* MoN₂ (P6₃/mmc): DFT (r2SCAN) formation energy from the elements -0.42 eV per atom
* ZnPtCrO₃ (R3̄m): r2SCAN+U (remark: the magnetic order is undecided) total magnetic moment per atom 0.49 Bohr magnetons per atom
* Li₂NiMo₃N₆ (P6₃/mcm), double counting: fixed, bands: r2scan, kelvin: 600: r2SCAN+DMFT at 600 K with a fixed double counting DMFT magnetic-ion character of the band-edge states (lesser of the two edge values, 0 if there is no gap or a broad band defines it) 0.00 %
* MnCu4C2S2 (P-1): r2SCAN+rVV10 (remark: the magnetic order is undecided) total magnetic moment per atom 0.21 Bohr magnetons per atom
* MoS₂ (P6̄2c): r2SCAN+D4 atomic volume 18.9 A^3/atom [lab value: MoS2 (R3m): volume = 17.68 Å³/atom (diffraction)]
* MgCr2ZrTe5 (C2/m): r2SCAN+rVV10 (remark: the magnetic order is undecided) maximum atomic magnetic moment μ_max 3.73 Bohr magnetons, μ_0M_s 0.39 T, absolute spin polarisation at the Fermi level 79 %, energy of the lowest non-ferromagnetic order relative to the ferromagnetic state 1 meV per magnetic atom
* Ca₂TiTcO₆ (P2₁/c): DFT (r2SCAN) formation energy from the elements -2.94 eV per atom
* Cr₂GeC MAX phase: DFT (r2SCAN) formation energy from the elements -0.04 eV per atom
* Mg₂BeO₃ (C2/c): DFT (r2SCAN) mass density 2.98 g/cm^3, energy relative to the most stable decomposition products 132 meV per atom, cohesive energy (E_coh) 5.47 eV per atom
* Li4PbO4 (Cmcm): DFT (r2SCAN) calculated E_gap 1.95 eV
* NiPd₂Zn (I4/mmm): r2SCAN+DMFT at 600 K with a fixed double counting, paramagnetic paramagnetic DMFT band gap 0.0 eV, maximum instantaneous local moment along a single axis (DMFT) 0.99 Bohr magnetons, maximum persistent local moment μ_loc (one Cartesian component, paramagnetic DMFT) 0.53 Bohr magnetons
* MnBe₂Sb (P3m1): r2SCAN+rVV10 total magnetic moment per atom 0.00 Bohr magnetons per atom
* Hg₃O₂(BF₄)I₂ (P2₁/c): r2SCAN+rVV10 maximum atomic magnetic moment μ_max 0.37 Bohr magnetons, μ_0M_s 0.00 T, energy of the lowest non-ferromagnetic order relative to the ferromagnetic state -4 meV per magnetic atom
* Al2Sn3N4 (R3m): r2SCAN+rVV10 mass density 5.97 g/cm^3, cohesive energy (E_coh) 4.78 eV per atom, DOS at the Fermi level 0.105 per eV per atom
* Li₈Sr₄Fe₄Al₄As₁₁P (Cmm2): DFT (r2SCAN) mass density 4.26 g/cm^3, energy relative to the most stable decomposition products 43 meV per atom, cohesive energy (E_coh) 3.56 eV per atom, DOS at the Fermi level 0.02 per eV per atom
* CaCl₂F₁₂ (P3̄): DFT (r2SCAN) bulk modulus B_0 6 GPa